Computed values

Compound	Space group	System	measured	Theory	Remark	Result
RuMoWTa	F-43m	-	-	WC	-	density of states within about 0.2 eV of the Fermi level 0.769 states/eV per atom; mean Fermi velocity 3.988 10⁵ m/s
CdBeSSe	P3m1	-	-	DFT-LDA	-	elastic constant C13 46.94 GPa; elastic constant C33 165.7 GPa; elastic constant C44 24.13 GPa; Poisson's ratio (Hill average) 0.321; longitudinal speed of sound in a polycrystal 4.762 km/s; transverse speed of sound in a polycrystal 2.445 km/s
In2Au	Fm-3m	pressure: 4 GPa	-	DFT (r2SCAN)	-	density of states within about 0.2 eV of the Fermi level 0.304 states/eV per atom; mean Fermi velocity 12.58 10⁵ m/s; Drude plasma energy (mean over directions) 7.784 eV; resistivity times mean free path, ρλ (mean over directions) 11.08 10⁻¹⁶ Ω m²
NbRuNiSi2	I-4m2	on the lattice of ZrRuNiSi2	-	DFT (PBEsol)	-	theoretical band gap 0.00 eV
α-Sn	Fd-3m	+1.6% biaxial strain parallel to (110), zero out-of-plane strain	-	DFT (r2SCAN)	-	mean distance to the nearest neighbour 2.869 Å; shortest distance from Sn to its first shell of neighbours 2.869 Å; longest distance from Sn to its first shell of neighbours 2.880 Å
AlBN2	R3m	under uniaxial strain of +1% in the [0001] direction	-	DFT (PBEsol)	-	lowest optical phonon at the zone centre (negative if imaginary) 301.1 cm⁻¹; mean lattice thermal conductivity at 300 K 33.37 W/(m K); lattice thermal conductivity across the c axis at 300 K 30.52 W/(m K); mean lattice thermal conductivity at 300 K with a single isotope of each element 33.78 W/(m K)
CuBr	P6_3mc	-	volume 23.77 Å³/atom (diffraction)	GFN1-xTB (tight binding)	-	volume 24.5 Å³ per atom
zinc blende InP	F-43m	under uniaxial strain of +3% in the [001] direction	unstrained InP (F-43m): electron mass 0.078 m_e (Γ valley)	DFT (PBE)	-	mean electron effective mass 0.03 electron masses
hcp Zn	P6_3/mmc	-	resistivity 5.92 μΩ cm (298 K, conductivity)	DFT (PBEsol)	doubtful	resistivity at 300 K 7.3 μΩ cm
cubic BAs	-	-2.4% biaxial strain parallel to (111)	-	GFN1-xTB (tight binding)	-	hole mass (harmonic mean over directions) 0.212 m_e; energy relative to the unstrained cell 20.05 meV/atom; mean in-plane stress, positive in tension -10.76 GPa
rock salt CaTe	-	-	-	DFT (PBE)	-	Poisson's ratio (Hill average) 0.237; longitudinal speed of sound in a polycrystal 4.022 km/s; transverse speed of sound in a polycrystal 2.361 km/s; elastic Debye temperature 243.8 K
Na	Im-3m	pressure: 4 GPa	Na (bcc, Im-3m) at ambient pressure: resistivity 4.75 μΩ cm	DFT (r2SCAN)	-	resistivity at 300 K 2.0 μΩ cm
OsO2	P4_2/mnm	-	-	DFT (PBEsol)	-	density of states within about 0.2 eV of the Fermi level 0.483 states/eV per atom; shear modulus (Hill average) 94.27 GPa; Young's modulus (Hill average) 257.1 GPa; elastic constant C11 332.5 GPa; elastic constant C12 298.8 GPa; elastic constant C13 240.8 GPa
L21 InAu2Y	-	-	-	PET-OMAD-S (machine-learned potential)	-	longitudinal speed of sound in a polycrystal 3.317 km/s; transverse speed of sound in a polycrystal 1.448 km/s; elastic Debye temperature 178.3 K
L12 In3Sc	-	-	-	DFT (PBEsol)	-	bulk modulus 66 GPa
AlTiN2	P-4m2	-	-	DFT (r2SCAN)	-	density of states within about 0.2 eV of the Fermi level 0.522 states/eV per atom; mean Fermi velocity 3.269 10⁵ m/s